Calculated properties

Measurements on SrBi2O6 (P-31m) find an optical gap of 1.93 eV (diffuse reflectance). When SrBi$_2$O$_6$ (P$\bar{3}$1m) is calculated with HSE06, the calculated smallest valence-to-conduction band separation at the same k-point is 2.91 eV and the calculated SOC-corrected band gap is 2.81 eV. We ran r2SCAN on Sc$_4$ZrC$_3$SbHF (0001) (P6$_3$mc) and found that its surface energy is 0.24 J/m². When BeSiAs$_2$ (Pna2$_1$) is calculated with a fit to the RPA's screening (on r2SCAN's bands), the range-separation parameter μ is 1.24 Å⁻¹. We ran rev-vdW-DF2 on CuMgGaSe$_3$ (Cc) and found that its heat of formation is -0.70 eV/atom. We ran HSE06, as a correction to r2SCAN+rVV10 on Cs$_3$Li$_2$CuSeS$_2$ (001) (Pmmn) and found that its HSE06 ionisation potential (IP) is 1.66 eV and its EA (HSE06, most stable surface) is -0.87 eV. We ran r2SCAN+rVV10 on ordered In$_{0.875}$Al$_{0.125}$As (30$\bar{2}$) (C2) and found that its surface energy is 0.73 J/m². Experimentally, GaPO4 (P3121) has a band gap of 7.1 eV. We ran HSE06 on gallium orthophosphate (P2/c) and found that its calculated band gap is 6.60 eV. When ZnSnP2 (P-4m2) is calculated with r2SCAN, the net magnetic moment μ is 0.00 μ_B/atom. As measured, WSi2 (I4/mmm) has a volume of 13.48 Å³/atom (diffraction). When WSi2 (C2/m) is calculated with r2SCAN, the atomic volume is 14.2 A^3/atom. When Sc$_2$TiTa$_2$N$_5$ (R$\bar{3}$m) is calculated with r2SCAN, the heat of formation is -1.80 eV/atom. When RbLaYPt$_6$ (P$\bar{3}$m1) is calculated with r2SCAN, the heat of formation is -0.86 eV/atom. When CsLuO$_2$ (301) (I$\bar{4}$2d) is calculated with r2SCAN, the surface energy is 0.97 J/m². We ran r2SCAN on Sr$_4$NiPd$_3$B$_4$N$_4$ (Pccm) and found that its crystallographic density D$_x$ is 5.97 g/cm³, its decomposition energy (negative if stable) is 28 meV atom⁻¹, its cohesive energy of the solid is 5.20 eV/atom and its density of states at the Fermi level is 0.06 per eV per atom. We ran r2SCAN+D4 on Nb$_3$Te$_2$Br$_4$ (P$\bar{1}$) and found that its heat of formation is -0.78 eV/atom. We ran r2SCAN on MgCuGa$_2$ (Cmcm) and found that its atomic volume is 15.9 A^3/atom. We ran HSE06 with spin-orbit coupling where it matters, over all directions on BaZnO2 (P3121) and found that its electron band mass is 0.40 m_e. When Sr$_2$Zn$_3$O$_5$ (Immm) is calculated with r2SCAN, the net magnetic moment μ is 0.00 μ_B/atom. When Sc$_3$TeS (101) (P2$_1$/m) is calculated with r2SCAN, the workfunction is 3.29 eV. When AsS3 (P1) is calculated with r2SCAN+rVV10, the crystallographic density D$_x$ is 2.73 g/cm³, the decomposition energy (negative if stable) is 54 meV atom⁻¹ and the cohesive energy of the solid is 3.13 eV/atom. We ran r2SCAN on PbHf(BO$_3$)$_2$ (R$\bar{3}$) and found that its bulk modulus K is 116 GPa. We ran HSE06 on InNb$_5$Te$_3$ (Cm) and found that its calculated band gap is 0.00 eV. When Tl$_2$Ca$_2$O$_5$ (Cmc2$_1$) is calculated with HSE06, the atomic volume is 14.1 A^3/atom. We ran HSE06 on Ag$_2$Ta$_4$O$_{11}$ (R$\bar{3}$c) and found that its heat of formation is -2.46 eV/atom. We ran r2SCAN on Nb$_3$S$_4$ (P6$_3$/m) and found that its shear modulus μ is 52 GPa and its modulus of elasticity is 133 GPa.